DFT results

Crystal	Space group	System	Functional	Remark	Result	observed
NbLi₃Se₄	P-43m	-	DFT (PBE)	-	modulus of rigidity 5.6 GPa; E 14 GPa	-
Sr2CaAsN	Imma	-	DD-RSH-CAM with spin-orbit coupling	-	computed E_g 1.26 eV	-
LuCoGaH2	P-6m2	-	r²SCAN+rVV10	-	ρ_calc 9.04 g/cm³; E_hull (compound itself excluded from the hull) 143 meV/atom; cohesive energy 3.88 eV atom⁻¹; total DOS at the Fermi energy 0.36 per eV per atom	-
TiMnO₄	I4₁md	-	r²SCAN+U	-	site magnetic moment (max.) 2.56 μ_B; saturation magnetic polarisation J_s 0.00 T; lowest energy among non-FM spin configurations, referenced to FM -5.9 meV per magnetic atom	-
Mn₂Zr	P6₃/mmc	-	r2SCAN meta-GGA	-	compression modulus 85 GPa	bulk modulus 150 GPa (powder, high-pressure X-ray diffraction)
KLaSiS4	P21	-	HSEsol	-	formation enthalpy -1.65 eV atom⁻¹	-
trigonal lithium hexafluorozirconate	-	-	HSE06 hybrid DFT	-	computed E_g^dir 9.23 eV; ρ_calc 3.62 g/cm³; E_hull (compound itself excluded from the hull) -16 meV/atom	-
Ba₃As₆P₈	C2/m	-	r2SCAN meta-GGA	-	mean atomic volume 29.4 Å³ per atom	-
tungsten sulfoselenide	R3m	-	r²SCAN+D4	-	computed smallest direct bandgap minus fundamental bandgap of an isolated layer 0.00 eV; isolated-layer ionization energy IE (work function if metallic) 5.64 eV; vacuum-level shift from one side of a freestanding layer to the other 0.72 eV; computed ΔE_g (free-standing 1L − bulk) 0.70 eV; total magnetic moment per area of an isolated single layer 0 μB per nm²	-
Nd₃Li₅C₂	P4/mmm	compare: mixture	DFT-LDA	4f levels left out	DFT-LDA atomic volume 21.62 Å³ per atom; energy of formation ΔE_f (DFT-LDA) -0.020 eV atom⁻¹	-
SnRhLiO₄	Imma	-	r2SCAN meta-GGA	-	computed E_g 1.83 eV	-
Al₄Zn₄Fe₄Zr	I4/mmm	-	r2SCAN meta-GGA	-	formation enthalpy -0.21 eV atom⁻¹	-